Simulation summary

At the r2SCAN meta-GGA level, MgHfZn17 (R3m) shows a volume of 15 Å³ per atom.
At the r2SCAN meta-GGA level, SrPtAl (P4/nmm) shows a volume of 23 Å³ per atom.
At the r2SCAN+rVV10 level, C15H22O (No. 4) shows a volume of 8 Å³ per atom.
In the lab, Ni2B (I4/mcm) shows a volume of 8.82 Å³/atom (diffraction). According to r2SCAN meta-GGA, dinickel boride (Ni2B) (No. 225) has a volume of 9 Å³ per atom.
At the r2SCAN meta-GGA level, La5InGa2 (I4/mcm) shows a volume of 32 Å³ per atom.
According to r2SCAN meta-GGA, Ni2Rh9Cu intermetallic (No. 123) has a volume of 13 Å³ per atom.
At the r2SCAN meta-GGA level, lanthanum cobalt gold nitride (La6CoAu2N) (No. 14) shows a volume of 27 Å³ per atom.
At the r2SCAN meta-GGA level, Cm2AsS (R-3m) shows a volume of 24 Å³ per atom.